Calculated properties

According to BEEF-vdW, BaCa<sub>3</sub>CdTe<sub>5</sub> (space group Cm, No. 8) has a formation enthalpy of -1.4 eV atom⁻¹.

At the HISS level, Hf6N2O (space group P-31m) (at 2.5 GPa) shows a cell volume per atom of 15 Å^3/atom.

At the PBEsol level, Ag<sub>3</sub>CdPt<sub>6</sub> (space group Pm, No. 6) (+0.75% biaxial strain parallel to (010)) (remark: without LO-TO splitting) shows a top zone-centre optical mode of 207 1/cm.

According to PBEsol, GeO<sub>6</sub>Pb<sub>3</sub> (space group R-3, No. 148) has a formation enthalpy of -1.2 eV atom⁻¹.

According to r2SCAN+rVV10, Bi<sub>3</sub>Rb<sub>3</sub>SSe<sub>3</sub>Te<sub>2</sub> (space group Cm, No. 8) (remark: doubtful) has a hole effective mass (harmonic mean over directions) of 0.735 m0.

According to r²SCAN, AsAuIn<sub>4</sub>Sb<sub>4</sub> (space group Imm2, No. 44) has a cell volume per atom of 33 Å^3/atom.

According to LDA, GaS (gallium(II) sulfide) (space group R-3m, No. 166) has a cell volume per atom of 21 Å^3/atom. Measurements on GaS (P63/mmc) find a volume of 21.57 Å³/atom (diffraction).

At the rVV10 level, AlBaGaSe<sub>4</sub> (space group P4/nbm, No. 125) (+1.5% biaxial strain parallel to (001)) (remark: without LO-TO splitting) shows a top zone-centre optical mode of 368 1/cm.